Simulation summary

Calculations on hexagonal CdTe ((11-20) plane strained biaxially by +1%) with PBEsol+D3(BJ) yield a minimum optical phonon frequency ω_min at the Γ point (imaginary modes negative) of 24.36 cm^-1.
Calculations on Ta2CrTiMn2 (C2/m) with r2SCAN meta-GGA (remark: doubtful) yield a minimum optical phonon frequency ω_min at the Γ point (imaginary modes negative) of 130.1 cm^-1.
Calculations on potassium telluride (KTe) (Pbam, orthorhombic) ((001) plane strained biaxially by -1.6%) with DFT-LDA yield an atomic volume of 31.3 Å³ per atom. As measured, unstrained KTe (P63/mmc) has a volume of 42.70 Å³/atom (diffraction).
With PBEsol+DMFT, we obtain for calcium rhodium arsenide (Ca2Rh3As) (R-3m, rhombohedral) a maximum long-time d-shell magnetic moment in the paramagnetic phase of 0.061 Bohr magnetons, a largest instantaneous d-electron local moment of 1.089 Bohr magnetons and a m*/m_band of 1.121.
Calculations on SrMgSi (Pnma) with N12 yield an atomic volume of 23.5 Å³ per atom.
With r2SCAN meta-GGA, we obtain for rubidium lanthanum chloride (Rb3LaCl6) (R-3, rhombohedral) a minimum optical phonon frequency ω_min at the Γ point (imaginary modes negative) of 51.75 cm^-1.
Calculations on MgTeO4 (I-4, tetragonal) with DFT (PBEsol) yield a bulk modulus B0 of 10 GPa.
Calculations on ZrMo5Ge2 (P-4m2) with HSE06 hybrid DFT (remark: without LO-TO splitting) yield a top zone-centre optical mode of 348 cm^-1.